DFT results

Formula & Space group & Case & lab value & Functional & Remark & Highest zone-center phonon [cm⁻¹] \\
\hline
hexagonal AlAgO$_{2}$ & #194 & +1.12% [11$\bar{2}$0]/[0001] shear strain & unstrained AlAgO2 (3-layer polytype, R-3m): highest zone-centre phonon 711 cm⁻¹ (powder, Raman) & PBEsol & without LO-TO splitting & 782 \\